Calculated properties

## trigonal NaLiZnS$_2$ in P3m1
DFT-r2SCAN results
net moment: 0.00 μB/atom

## rhombohedral GaRh$_3$O$_6$ in R3
DFT-r2SCAN results
volume: 10.4 Å³/atom

## monoclinic SrGeP$_2$Se$_6$ in P2$_1$
r²SCAN+rVV10 results
lowest optical vibration at Γ: 44 cm⁻¹
highest vibration at Γ, with the longitudinal shift: 486 cm⁻¹
mean frequency of the polar vibrations: 84 cm⁻¹

## PbBr2 in I41/amd
DFT-r2SCAN results
calculated least direct gap: 2.78 eV
measured: PbBr2 (Pnma): optical gap 3.93 eV (8 K, two-photon excitation spectroscopy)